ScWB₃ in Cmcm, no. 63 by r²SCAN -> density 8.74 g/cm³, cohesive energy 6.84 eV/atom, states at Fermi level 0.16 per eV per atom
K₃CaMgSbO₆ in C2, no. 5 by r²SCAN -> magnetic moment 0.0 μB/atom
LiMn₂O₄ in R3̄m, no. 166 by r2SCAN+U -> volume 10 Å³/atom [experiment: LiMn2O4 (Fd-3m): volume 10.00 Å³/atom (diffraction)]
Zr₂Nb₃N₆ in Cm, no. 8 by r²SCAN -> density 6.89 g/cm³, energy above competing phases 51 meV/atom, cohesive energy 6.87 eV/atom, states at Fermi level 0.27 per eV per atom
LaPtAu in C2/m, no. 12 by PBE -> density 12.66 g/cm³, energy above competing phases 8 meV/atom, cohesive energy 5.21 eV/atom, states at Fermi level 0.56 per eV per atom
CaCo₃(P₂O₇)₂ in P2₁/c, no. 14 by r2SCAN+U -> magnetic moment 0.0 μB/atom
Cu₂HgSiS₄ in Pmn2₁, no. 31 by HSE06 -> calculated band gap 1.6 eV
RuWN₂ in R3m, no. 160 by rev-vdW-DF2 -> density 12.78 g/cm³, energy above competing phases 435 meV/atom, states at Fermi level 0.77 per eV per atom
tetragonal Sr₂MgWO₆ by PBE -> magnetic moment 0.0 μB/atom
NiTcO3 in R3c by r2SCAN+rVV10 -> magnetic moment 0.0 μB/atom
AgCuIBr in R3m, no. 160 by r2SCAN+rVV10 -> density 6.07 g/cm³, energy above competing phases 19 meV/atom, cohesive energy 2.85 eV/atom
Hg3TcO6 in P-1 by r2SCAN+rVV10 -> shear modulus 7.6 GPa, Young's modulus 20.9 GPa
Rb₂Zn₂W₃O₁₂ in R3, no. 146 by r²SCAN -> volume 17 Å³/atom
VO2 in P4/nmm, bands: r2scan, kelvin: 600 by r2SCAN+DMFT on the frontier bands at 600 K, paramagnetic -> paramagnet's gap by DMFT on the frontier bands 2.4 eV, paramagnet's lasting local moment along one axis by DMFT on the frontier bands 1 μB, instantaneous local moment along one axis by DMFT on the frontier bands 0.99 μB [experiment: VO2 (monoclinic): band gap 0.7 eV (semiconducting phase below 67 C)]
Mg₂PtO₄ in Cmmm, no. 65 by r²SCAN -> formation energy -2.0 eV/atom
OsSe₂ in Pa3̄, no. 205 by HSE06+D3 -> formation energy -0.4 eV/atom [experiment: formation enthalpy -28.7 kcal/mol (298 K)]
ZrI2 in P21/m by HSE06 -> formation energy -1.0 eV/atom [experiment: ZrI2 (phase not stated): formation enthalpy -259 kJ/mol (298 K)]
CrWMo₂O₆ in R3, no. 146 by r2SCAN+U -> volume 11 Å³/atom
Li₂LuYTe₄ in R3̄m, no. 166 by HSE06 -> magnetic moment 0.0 μB/atom
HfNiBe₂ in Cmcm, no. 63 by r²SCAN -> density 8.79 g/cm³, energy above competing phases 90 meV/atom, cohesive energy 4.96 eV/atom, states at Fermi level 0.60 per eV per atom
Zr₂AsTe₂ in R3̄m, no. 166 by r2SCAN+rVV10 -> formation energy -1.2 eV/atom
RbNa2CuS2 in I4/mmm by r²SCAN -> volume 27 Å³/atom
KYCo₂O₅ in P4/mmm, no. 123 by r2SCAN+U+rVV10 -> volume 12 Å³/atom
Dy₄Au₉In₃ in Pm3̄m, no. 221, spin polarisation off by PBE -> density 13.60 g/cm³, states at Fermi level 0.44 per eV per atom
TlAlF₄ in I4/mcm, no. 140 by r²SCAN -> density 6.18 g/cm³, energy above competing phases -20 meV/atom [experiment: TlAlF4 (phase not stated): density 6.1 g/cm³]
ReNCl₄ in I4, no. 79 by r2SCAN+rVV10 -> calculated band gap 1.1 eV
YMg₂Rh₄Bi in P4/mmm, no. 123 by r²SCAN -> magnetic moment 0.0 μB/atom
TbCoSi2 in Cmcm by PBE -> shear modulus 82.6 GPa, Young's modulus 203 GPa
SrEu(CO3)2 in R3m by HSE06 -> band gap by HSE06 3.13 eV
Ir₂TiGa in I4/mmm, no. 139 by r²SCAN (remark: the magnetic order is undecided) -> largest atomic moment 0.34 μB, magnetisation 0.17 T, size of the spin polarisation at Fermi level 2 %, lead of parallel spins over the best other order 5 meV per magnetic atom
CuNiMn₆O₁₂ in P1, no. 1 by r²SCAN -> formation energy -1.8 eV/atom
LiCuMn₂O₆ in R3, no. 146 by r²SCAN -> formation energy -1.7 eV/atom